First-principles data

We ran r2SCAN on lutetium (No. 194) and found that its density of states within about 0.2 eV of the Fermi energy is 1.643 states/eV per atom, its mean Fermi velocity ⟨v$_{F}$⟩ is 3.074 10⁵ m/s, its Drude plasma energy ħω_p averaged over directions is 4.106 eV, its bare in-plane plasma frequency ω$_{p}$,ab is 3.417 eV, its bare c-axis plasma frequency ω$_{p}$,c is 5.219 eV and its mean ρ$_{0}$ × λ over crystal directions is 10.11 10⁻¹⁶ Ω m².

When gahnite (zinc aluminate) is calculated with revPBE+D3(BJ), the V/N is 9 Å³/atom. Experiment gives it a volume of 9.44 Å³/atom (diffraction).

When tantalum nitride (No. 194) is calculated with r2SCAN, the ρ × λ parallel to the c axis is 16.62 10⁻¹⁶ Ω m² and the relative energy E$_{rel}$ vs. the WC-type polymorph is 271.3 meV atom⁻¹.

We ran GW (G₀W₀@PBE) on AlB$_{2}$P$_{3}$ (No. 119) and found that its theoretical VBM–CBM gap is 1.3 eV.